Calculated properties

Al$_{3}$B$_{2}$ [Pmmm] (non-spin-polarized) was studied in r²SCAN, where its atomic volume equals 11.3 Å3/atom.
Within r2SCAN+U, Sc$_{2}$SnO$_{5}$ [Pnma] (non-spin-polarized) is found to have a ρ of 4.56 g/cm³.
vanadium(IV) oxide [Pbca] was studied in r2SCAN+U, where its atomic volume equals 10.3 Å3/atom. When VO2 (P21/c) is measured, the volume is 9.79 Å³/atom (diffraction).
Within r²SCAN, NaCl-type hafnium(IV) carbide is found to have a total magnetic moment per atom of 0.00 μB/atom.
Within r²SCAN, BaCu$_{3}$PSe$_{5}$ [P1] is found to have a ΔE$_{f}$ of -0.65 eV per atom.
Mo$_{4}$Te$_{3}$ [P2$_{1}$/m] was studied in r2SCAN+rVV10, where its ΔE$_{f}$ equals -0.15 eV per atom.
ilmenite-type lithium metaarsenate was studied in r²SCAN, where its total magnetic moment per atom equals 0.00 μB/atom.
Within r²SCAN, the (11$\bar{2}$2) face of AlB2-type ThNi$_{2}$ (non-spin-polarized) is found to have a surface energy per unit area of 1.41 J/m2.
Within r²SCAN, Re$_{2}$MnB$_{2}$ [P$\bar{3}$m1] is found to have a ΔE$_{f}$ of -0.17 eV per atom.
Within r2SCAN+DMFT at 600 K with a fixed double counting, YCoNi$_{4}$ [F$\bar{4}$3m] (double counting: fixed, bands: r2scan, kelvin: 600) is found to have a magnetic-ion contribution to the states at the poorer edge of the DMFT gap (0 if there is no gap or a wide band sets it) of 0.00 % and a mean persistent Co moment (DMFT) of 1.70 Bohr magnetons.
Within r2SCAN+rVV10, AlSiNSeF2 [C2] is found to have a total magnetic moment per atom of 0.00 μB/atom.
boron subarsenide [Cmce] was studied in the RPA on formation and cohesion (on r2SCAN's orbitals), where its atomisation energy per atom within the random phase approximation (RPA) equals 5.41 eV per atom and its RPA-calculated E$_{form}$ equals -0.22 eV per atom.